First-principles data

Mo2IrPt5 (space group Amm2), -2% biaxial strain in the (001) plane by r2SCAN meta-GGA → average volume per atom 14.8 A^3/atom
Cu₂B₂SSe₃ (space group No. 7) by HSE06 hybrid DFT → average volume per atom 16.2 A^3/atom
In₈N₇Sb (space group No. 115) by HISS+SOC → average volume per atom 16.9 A^3/atom
C₁₀H₁₀Cl₂HgN₆O₂ (space group No. 2) by r2SCAN+D3(BJ) → average volume per atom 10.9 A^3/atom; vs experiment: volume = 11.54 Å³/atom (298 K, diffraction)
WPtNi₂Ge₂ (space group No. 99) by r2SCAN meta-GGA → average volume per atom 13.6 A^3/atom
LaYO₃ (space group No. 74), (100) in-plane biaxial strain of -2% by PET-OMat-S (machine-learned potential) → average volume per atom 15.3 A^3/atom
BiNbO₄ (space group No. 36), -2% strain applied along the [100] axis by PET-OMat-S (machine-learned potential) → average volume per atom 14.7 A^3/atom; vs experiment: unstrained BiNbO4 (P-1): volume = 13.55 Å³/atom (diffraction)
TiCoCu (space group No. 107), (001) in-plane biaxial strain of +2.4% by MACE-MPA-0 (machine-learned potential) → average volume per atom 13.4 A^3/atom